First-principles data

When Sr3PtZn3 in Imm2 is calculated with r²SCAN, the bulk modulus B is 33 GPa.
When Rh2Se3 in R-3m is calculated with r2SCAN+rVV10, the bulk modulus B is 74 GPa.
When BaZn3Al2 in Cmcm is calculated with r²SCAN, the bulk modulus B is 56 GPa.
When YMoN3 in Pna21 is calculated with r2SCAN+rVV10, the bulk modulus B is 177 GPa.
We ran r²SCAN on Er5Si3 in P63/mcm and found that its bulk modulus B is 81 GPa.
When Zr8Sn in I4/mmm is calculated with r²SCAN, the bulk modulus B is 98 GPa.
When gadolinium molybdate in C2/c is calculated with r2SCAN+U, the bulk modulus B is 74 GPa.
We ran r²SCAN on FeCo3Ge in Cmcm and found that its bulk modulus B is 189 GPa.
When La2Sc2O in P4/mmm is calculated with r²SCAN, the bulk modulus B is 61 GPa.
When Sc3Rh4 in R-3 is calculated with r2SCAN+rVV10, the bulk modulus B is 163 GPa.
When SrBi2O6 in P-31m is calculated with r²SCAN, the bulk modulus B is 83 GPa.
We ran r²SCAN on BaPdGe in P213 and found that its bulk modulus B is 62 GPa.
When magnesium ditantalate in Pc is calculated with r2SCAN+U, the bulk modulus B is 130 GPa. Experimentally, MgTa2O6 (P42/mnm) has a bulk modulus of 205.8 GPa (powder, high-pressure synchrotron X-ray diffraction).
When La4GeTe3 in Pm-3m is calculated with r2SCAN+rVV10, the bulk modulus B is 61 GPa.
When Ca7Ge3N2 in C2/m is calculated with r²SCAN, the bulk modulus B is 52 GPa.
When TiSn3O8 in Immm is calculated with r2SCAN+rVV10, the bulk modulus B is 219 GPa.